DFT results

| Crystal | Space group | Case | observed | Functional | Atomic volume [Å3/atom] |
|---|---|---|---|---|---|
| tin diselenide (SnSe₂) | #166 | +1% axial strain in the [11-20] direction | unstrained SnSe2 (P-3m1): volume = 25.64 Å³/atom (diffraction) | vdW-DF-cx | 27.5 |
| Pd3P2O8 | P-1 | - | - | GGA-PBEsol | 13.8 |